Hf2Au (I4/mmm): theory against experiment

### Lattice constant c
| source | value | notes |
|---|---|---|
| r2SCAN+D3 | 11.63 Å | calculated |
| PBE0 | 11.74 Å | calculated |
| MS2 | 11.53 Å | calculated |
| vdW-DF-cx | 11.54 Å | calculated |
| revPBE | 11.81 Å | calculated |
| PBEsol | 11.55 Å | calculated |
| optB88-vdW | 11.64 Å | calculated |
| HSE06 | 11.61 Å | calculated |
| PBE | 11.71 Å | calculated |
| r2SCANh | 11.69 Å | calculated |
| revPBE+D3 | 11.62 Å | calculated |
| LDA | 11.42 Å | calculated |
| r2SCAN | 11.67 Å | calculated |
| PBE+D3 | 11.62 Å | calculated |
| lab | 11.606 Å | X-ray powder diffraction |

### Volume
| source | value | notes |
|---|---|---|
| r2SCAN+rVV10 | 20.05 Å³/atom | calculated |
| BEEF-vdW | 20.76 Å³/atom | calculated |
| r2SCAN | 20.29 Å³/atom | calculated |
| WC | 19.99 Å³/atom | calculated |
| HSE06 | 20.31 Å³/atom | calculated |
| PBE | 20.54 Å³/atom | calculated |
| PBE0 | 20.52 Å³/atom | calculated |
| PBEsol | 19.79 Å³/atom | calculated |
| r2SCAN-L | 20.51 Å³/atom | calculated |
| PET-OMat (a learned potential that was trained on PBE), at its own relaxed structure and not DFT's | 20.55 Å³/atom | calculated |
| LDA | 19.23 Å³/atom | calculated |
| rVV10 | 20.92 Å³/atom | calculated |
| r2SCANh | 20.3 Å³/atom | calculated |
| rev-vdW-DF2 | 20.12 Å³/atom | calculated |
| lab | 20.19 Å³/atom | diffraction |

### Lattice constant a
| source | value | notes |
|---|---|---|
| MS2 | 3.205 Å | calculated |
| revPBE | 3.266 Å | calculated |
| HSE06+D3 | 3.187 Å | calculated |
| PBEsol | 3.207 Å | calculated |
| r2SCANh | 3.228 Å | calculated |
| PBE0 | 3.239 Å | calculated |
| rev-vdW-DF2 | 3.227 Å | calculated |
| SCAN | 3.206 Å | calculated |
| r2SCAN+rVV10 | 3.215 Å | calculated |
| RPBE | 3.273 Å | calculated |
| LDA | 3.182 Å | calculated |
| PBE | 3.246 Å | calculated |
| r2SCAN | 3.227 Å | calculated |
| HSE06 | 3.236 Å | calculated |
| lab | 3.231 Å | C11b |